With PBEsol, we obtain for Co (space group Fm-3m) a N(E) within ~0.2 eV of E_F of 1.120 states/eV per atom, a Fermi velocity averaged over the Fermi surface of 3.857 10⁵ m/s, a DOS spin polarization near E_F of -73.16 %, a G_Hill of 120.4 GPa, an aggregate Young's modulus Y (VRH) of 311.7 GPa and a single-crystal elastic constant C44 of 171.3 GPa. In experiments on it, the Young's modulus is 199.7 GPa (β (fcc), 298 K) and the C44 is 92 GPa (298 K). In experiments on Co (P63/mmc), the shear modulus is 76.8 GPa (single crystal, Voigt-Reuss average of measured single-crystal constants).